Computed values

PBE0 gives BiPb2TlCs4F12 [R-3, No. 148] a volume of 23.5 Å^3/atom. r2SCAN meta-GGA gives a (310) slab of Al2Au6Mn [C2/m, No. 12] (slab: large) a r²SCAN adsorption energy of H of -0.05 eV, a ΔE_ads(CO) at the r²SCAN level of -0.63 eV and a r2SCAN adsorption energy of H relative to that of CO of 0.58 eV. HSE06 hybrid DFT predicts that ThB2O5 [Pmn21, No. 31] has a volume of 8.9 Å^3/atom. When ThB2O5 (C2/c) is measured, the volume is 12.59 Å³/atom (diffraction). the study of a defect (r2SCAN, against HSE06's band edges) predicts that H(i) in Al4Ga5SbAs6P2 [Imm2, No. 44] has a ΔH_f of the defect at E_F = E_VBM + E_g/2 in its most favorable growth limit of 1.28 eV. r2SCAN meta-GGA gives Au2CoGe2 [P-3m1, No. 164] (remark: the magnetic order is undecided) a magnetic moment of 0.00 μB/atom. r2SCAN meta-GGA gives Al2Cu3YO6 [C2/m, No. 12] a volume of 11.5 Å^3/atom. r2SCAN+rVV10 predicts that neutral Va(W) in W8Se11S14 [P-3, No. 147] has a vacancy-induced change in total magnetic moment of 0.00 μ_B. r2SCAN meta-GGA gives GaPd7As2 [I4/mmm, No. 139] a shear modulus of elasticity of 48 GPa and a modulus of elasticity in tension of 131 GPa. r2SCAN meta-GGA gives a (110) slab of Ga2Pt4Mn [Ibam, No. 72] (remark: on (110), O next to Ga, H to Pt) an energy barrier for dissociating gaseous H2O on the surface (r²SCAN) of 0.11 eV, a ΔE‡_diss(H2O*, r²SCAN) of 0.62 eV, a transition-state (TS) energy for H2O splitting at the r2SCAN level of 0.11 eV and a r2SCAN dissociative adsorption energy of H2O (adjacent fragments) of -0.48 eV. r2SCAN meta-GGA gives BeAl2SiAs4 [I-42m] a crystal density of 3.88 g/cm^3, a ΔE vs. competing phases of 27 meV per atom and a cohesive energy of 3.82 eV atom⁻¹. r2SCAN+rVV10 predicts that GaCo8Ca3SrKGe7 [I4mm, No. 107] has a bulk modulus B_0 of 40 GPa. r2SCAN+rVV10 gives HfMgAc2Te6 [P21/c, No. 14] a shear modulus of elasticity of 28 GPa and a modulus of elasticity in tension of 71 GPa.